{"compound": "ordered Mn5Ge1.5Si1.5", "space_group": "P-62m", "method": "PBEsol+DMFT at 600 K with a fixed double counting, paramagnetic", "energy gap from paramagnetic DMFT [eV]": 0.0, "highest DMFT-calculated instantaneous local moment along the quantization axis [μ_B]": 3.26, "long-time local moment from DMFT [μ_B]": 2.96}
{"compound": "B2 MnNi", "space_group": "Pm-3m", "system": "double counting: fixed, kelvin: 600", "experiment": "MnNi (L1_0, P4/mmm): band gap = 0 eV (a metal, no gap)", "method": "r²SCAN+DMFT at 600 K with a fixed double counting, paramagnetic", "energy gap from paramagnetic DMFT [eV]": 0.0, "maximum single-axis long-lived local moment of the paramagnetic phase from DMFT [μ_B]": 3.56, "highest DMFT-calculated instantaneous local moment along the quantization axis [μ_B]": 3.71}
{"compound": "C4NbTi3", "space_group": "R-3m", "system": "double counting: fixed, bands: r2scan, kelvin: 600", "method": "r²SCAN+DMFT at 600 K with a fixed double counting, paramagnetic", "energy gap from paramagnetic DMFT [eV]": 0.0, "m*/m_band (DMFT)": 1.05, "coefficient of the T-linear electronic heat capacity per formula unit in DMFT [mJ/(mol K²)]": 4.6, "maximum single-axis long-lived local moment of the paramagnetic phase from DMFT [μ_B]": 0.04, "highest DMFT-calculated instantaneous local moment along the quantization axis [μ_B]": 1.63}
{"compound": "hexagonal FeGe", "space_group": "P6/mmm", "system": "double counting: fixed, bands: r2scan, kelvin: 600", "experiment": "FeGe (hexagonal kagome (CoSn type), P6/mmm): band gap = 0 eV (metallic, no gap)", "method": "r²SCAN+DMFT at 600 K with a fixed double counting, paramagnetic", "energy gap from paramagnetic DMFT [eV]": 0.0, "long-time local moment from DMFT [μ_B]": 1.12, "instantaneous local moment (DFT+DMFT) [μ_B]": 1.986}
{"compound": "CuNi3O6", "space_group": "Cmmm", "system": "u: 8.5, double counting: following, bands: pbesol, kelvin: 600", "method": "PBEsol+DMFT at 600 K with U = 8.5 eV, paramagnetic", "energy gap from paramagnetic DMFT [eV]": 0.0, "maximum single-axis long-lived local moment of the paramagnetic phase from DMFT [μ_B]": 0.87, "highest DMFT-calculated instantaneous local moment along the quantization axis [μ_B]": 1.38}
{"compound": "As4Hf3Ni4", "space_group": "Pm", "method": "PBEsol+DMFT at 600 K with a fixed double counting, paramagnetic", "energy gap from paramagnetic DMFT [eV]": 0.0, "m*/m_band (DMFT)": 1.15, "coefficient of the T-linear electronic heat capacity per formula unit in DMFT [mJ/(mol K²)]": 3.8, "highest DMFT-calculated instantaneous local moment along the quantization axis [μ_B]": 1.00, "maximum single-axis long-lived local moment of the paramagnetic phase from DMFT [μ_B]": 0.04}
{"compound": "Ca2NiSi", "space_group": "Amm2", "system": "double counting: fixed, bands: r2scan, kelvin: 600", "method": "r²SCAN+DMFT at 600 K with a fixed double counting, paramagnetic", "energy gap from paramagnetic DMFT [eV]": 0.0, "m*/m_band (DMFT)": 1.08, "long-time local moment from DMFT [μ_B]": 0.04, "instantaneous local moment (DFT+DMFT) [μ_B]": 0.856}
{"compound": "CoSnY", "space_group": "Pnma", "method": "r²SCAN+DMFT at 600 K with a fixed double counting, paramagnetic", "energy gap from paramagnetic DMFT [eV]": 0.0, "highest DMFT-calculated instantaneous local moment along the quantization axis [μ_B]": 1.47, "maximum single-axis long-lived local moment of the paramagnetic phase from DMFT [μ_B]": 0.39}